Computed values

formula	space group	theory	result	lab value
MgK4Te3O12	No. 1	r2SCAN	formation energy -1.59 eV per atom	-
Lu2YBi3	P63/mcm	r2SCAN	net magnetic moment μ 0.00 μB/atom	-
RuAlO4	No. 30	r2SCAN	formation energy -1.97 eV per atom	-
PdCs2I5	No. 123	r2SCAN	density ρ 4.47 g cm⁻³; energy relative to competing phases 7 meV per atom; cohesive energy of the solid 2.49 eV per atom	-
HgSi2O5	No. 5	r²SCANh	theoretical minimum direct band gap 5.15 eV; density ρ 4.40 g cm⁻³; energy relative to competing phases 40 meV per atom	-
Al6CuCo	No. 26	r2SCAN	volume per atom 14.6 Å3/atom	-
Al6C3N2	No. 166	r2SCAN	volume per atom 11.2 Å3/atom	volume 11.08 Å³/atom (diffraction)
Mg5Ag	R32	r2SCAN	formation energy -0.06 eV per atom	-
Li5Cu3O6(O2)2	C2/m	PBE	volume per atom 9.8 Å3/atom	-
Ta3B4C	R-3m	r2SCAN	formation energy -0.68 eV per atom	-
BaK2Po2	No. 164	r2SCAN	volume per atom 46.7 Å3/atom	-
SnMnNa3P3	No. 115	r2SCAN	largest site-resolved magnetic moment 3.72 μ_B; μ0M 0.00 T; magnetic energy difference ΔE = E_other − EFM (lowest-energy other order) -552 meV per magnetic atom	-
ordered Rb0.4Na0.6N3	No. 2	r2SCAN	density ρ 2.28 g cm⁻³; energy relative to competing phases 17 meV per atom; cohesive energy of the solid 3.96 eV per atom	-
Ra2AcAgCu2O7	Pmmm	r2SCAN	theoretical energy gap 0.00 eV	-
RuIn6O12	No. 148	r2SCAN	volume per atom 12.2 Å3/atom	-
rubidium lead bromide (RbPbBr3)	No. 148	r²SCAN+rVV10	formation energy -1.41 eV per atom	-